First-principles data

PbSiAsO6 in P312 by r2SCAN+rVV10 -> mass density 6.74 g/cm3, cohesive energy 5.00 eV atom⁻¹
Fe3Ni3B2 in P21 by DFT (r2SCAN) -> shear modulus μ 94 GPa, E 245 GPa
BaMgO2 in P3121 by r2SCAN, of the electrons alone, at long wavelengths -> linear birefringence 0.021, n 1.844
Fe2O3 (ferric oxide) in Imm2 by r2SCAN+U -> atomic volume 16 Å³/atom [measured: Fe2O3 (R-3c): volume = 10.06 Å³/atom (diffraction)]
Ag3ZrTeI5 in Cm by r2SCAN+rVV10 -> mass density 5.67 g/cm3, decomposition energy (negative if stable) 78 meV per atom, cohesive energy 3.06 eV atom⁻¹
ScIn3Ti2Se10 in C2/m, (001) surface by r2SCAN+rVV10 -> γ_surf 0.4 J/m^2
Sc2TaC2N in P-3m1, gap: HSE06, wavelength: 248, period: 100, width: 30, height: 150 by Meep, on r2SCAN -> WGP extinction ratio at 248 nm 49.8 dB, WGP transmission T (λ = 248 nm) 40 %
Cs3NiO3 in P-1 by r2SCAN+U -> mass density 4.94 g/cm3, decomposition energy (negative if stable) -15 meV per atom
MgCu3H in Pm-3m by PBEsol with the coupling to phonons -> γ 4.99 mJ/(mol K²)
Sb3AsO6 in P-1 by r2SCAN+rVV10 -> net magnetization 0.0 μB/atom
Li2BiSbSe2S2 in R-3m by optB88-vdW -> atomic volume 22 Å³/atom
LaAsO4 in I41/amd by hybrid DFT (HSE06) -> net magnetization 0.0 μB/atom
Cs2MgGeTe4 in I-42m by hybrid DFT (HSE06) -> calculated smallest valence-to-conduction band separation at the same k-point 1.94 eV, calculated Eg (with SOC) 1.34 eV
PbGe5O12 (001) surface in P2 by DFT (r2SCAN) -> γ_surf 1.2 J/m^2
ZnAl2TiN4 in Pc by DFT (r2SCAN) -> net magnetization 0.0 μB/atom
Y2W3O12 (yttrium tungstate) in Pba2 by r2SCAN0 -> formation energy from the elements -2.8 eV atom⁻¹ [measured: Y2W3O12 (Pbcn): formation enthalpy = -4740 kJ/mol]